Calculated properties

Q: What does r2SCAN meta-GGA give for InMnGaF6 (P312, No. 149) (+3% biaxial strain parallel to (0001))?
A: The volume per atom is 17 Å³ per atom.

Task: estimate the r²SCAN+rVV10 result for Sc5Co4Pd (P4/mmm, No. 123).
Answer: formation energy -0.4 eV/atom

Task: estimate the DFT (PBEsol) result for NiRh3Zr8 (P422, No. 89).
Answer: volume per atom 19 Å³ per atom

Q: What does DFT (PBEsol) give for L21 FeCo2Ge (uniaxial [110] strain of +2.4%) (remark: without LO-TO splitting)?
A: The ω_max(Γ) is 259 cm⁻¹.

Q: What does HSE06 hybrid DFT give for K2SrMgBi2 (P-4m2)?
A: The computed lowest direct bandgap is 1.007 eV.

Task: estimate the DFT-LDA result for Co2HfSi2 (I4/mmm, No. 139) (-3% biaxial strain parallel to (100)).
Answer: density of states within about 0.2 eV of the Fermi energy 0.553 states/eV per atom

Q: What does GW (G0W0@r²SCAN) give for kawazulite (Bi2Te2Se)?
A: The computed electronic band gap is 0.7 eV.
Measurements on it find a band gap of 0.3 eV (kawazulite, rhombohedral tetradymite-type, single crystal, 295 K, infrared reflectance with Kramers-Kronig analysis).

Q: What does HSE06 hybrid DFT give for MgBeCd4Se2Te4 (C2, No. 5) (uniaxial [010] strain of +1%)?
A: The computed lowest direct bandgap is 1.740 eV.

Task: estimate the optB88-vdW result for ZrAsSe (Immm, No. 71).
Answer: volume per atom 21 Å³ per atom

Task: estimate the DFT (PBEsol) result for VP2 (C2/m, No. 12) (remark: without LO-TO splitting).
Answer: ω_max(Γ) 462 cm⁻¹

Task: estimate the HISS result for NiGe (P4/nmm, No. 129) (-4.5% biaxial strain parallel to (110)).
Answer: minimum optical phonon frequency ω_min at the Γ point (imaginary modes negative) 104.3 cm⁻¹

Task: estimate the r2SCAN meta-GGA result for LaRh2Si2N (I4/mmm, No. 139) (+3% biaxial strain parallel to (100)).
Answer: density of states within about 0.2 eV of the Fermi energy 0.375 states/eV per atom, strain-induced change in total energy 24.18 meV atom⁻¹ and mean in-plane stress (negative in compression) 7.877 GPa

Q: What does HSE06 hybrid DFT give for Lu2InSe (R-3m, No. 166) (remark: doubtful: it includes the strain energy of another functional's geometry)?
A: The formation energy is -1.1 eV/atom.

Q: What does QSGW give for BaHfAs2O8 (C2/m)?
A: The computed lowest direct bandgap is 8.048 eV.

Task: estimate the SCAN+rVV10 result for In4GaAlAs6 (P3m1).
Answer: volume per atom 26 Å³ per atom

Task: estimate the PET-MAD-S 1.6 (machine-learned potential) result for BeZn5S4Te2 (P3m1, No. 156).
Answer: volume per atom 21 Å³ per atom

Q: What does r²SCAN+D3(BJ) give for Zr2SnS3Se3 (P3m1)?
A: The computed electronic band gap is 0.5 eV.

Q: What does HSE06 hybrid DFT give for Ti2MoGe2 (C2/m, No. 12)?
A: The computed electronic band gap is 0.0 eV.

Task: estimate the PBEsol on HSE06 bands + spin-orbit coupling result for GeSi7 (P-4m2, No. 115) (uniaxial [001] strain of -4.5%).
Answer: one-third of the trace of the electron mobility tensor at 300 K 1381 cm2/V·s, longitudinal electron mobility (parallel to stress, 300 K) 225.6 cm2/V·s, μn (⊥ stress, avg., 300 K) 1959 cm2/V·s, isotropically averaged hole mobility (T = 300 K) 6386 cm2/V·s, hole mobility along the stress direction at 300 K 6858 cm2/V·s and 300 K mobility of holes averaged over directions perpendicular to the stress 6150 cm2/V·s

Q: What does OFR2 give for β-Ga2Se3 (Cc)?
A: The formation energy is -0.6 eV/atom.
Experimentally, Ga2Se3 (cubic, F-43m) has a formation enthalpy of -408.8 kJ/mol (298 K).

Task: estimate the r2SCAN meta-GGA result for cristobalite-type PNO (I2_12_12_1, No. 24).
Answer: volume per atom 12 Å³ per atom

Task: estimate the optB88-vdW result for CsRb3Sr2Ca2As4 (Fmm2, No. 42) (external pressure of 1 GPa).
Answer: volume per atom 36 Å³ per atom

Task: estimate the SevenNet-0+D3(BJ) (machine-learned potential) result for Al6N5As (P31m, No. 157).
Answer: stiffness matrix element C44 59.25 GPa, isotropic Poisson ratio (VRH) 0.324, speed of sound (longitudinal, polycrystalline) 8.500 km/s, polycrystalline transverse sound velocity 4.335 km/s and Debye temperature from elastic wave velocities 632.5 K

Q: What does r2SCAN meta-GGA give for ZrTi2Ni3Si3 (P3m1, No. 156) (+3% biaxial strain parallel to (0001))?
A: The (0001) out-of-plane strain is -1.858 %.